{"formula": "paratellurite (TeO2)", "xc": "revPBE+D3", "lattice constant a [Å]": 4.838, "lattice constant c [Å]": 7.546, "experiment": "a = 4.81, c = 7.613 Å (paratellurite, tetragonal)"}
{"formula": "rock-salt NbC", "xc": "HSE", "lattice constant a [Å]": 4.453, "experiment": "a = 4.47 Å (fcc, 298 K)"}
{"formula": "Ti2SrBaO6", "sg": "Fm-3m, #225", "xc": "r2SCAN+rVV10", "lattice constant a [Å]": 7.884}
{"formula": "tetragonal CsO2", "xc": "GGA-PBEsol", "lattice constant a [Å]": 4.322, "lattice constant c [Å]": 7.168, "experiment": "a = 6.293 Å (tetragonal)"}
{"formula": "Ga2ZnO4 spinel", "xc": "HSE", "lattice constant a [Å]": 8.345, "experiment": "a = 8.34 Å (H1_1 (spinel type), diffraction)"}
{"formula": "LaB6", "sg": "Pm-3m, #221", "xc": "revPBE+D3", "lattice constant a [Å]": 4.115, "experiment": "a = 4.156 Å (cubic hexaboride, 300 K, neutron powder diffraction)"}
{"formula": "ZnNa2Ge2S6", "sg": "Cc, #9", "xc": "PBE+D3", "lattice constant a [Å]": 7.173, "lattice constant b [Å]": 12.308, "lattice constant c [Å]": 11.383, "cell angle β [degrees]": 99.69}
{"formula": "rock-salt CsH", "sg": "Fm-3m, #225", "xc": "r²SCAN", "lattice constant a [Å]": 6.376, "experiment": "a = 6.38 Å (NaCl type (B1))"}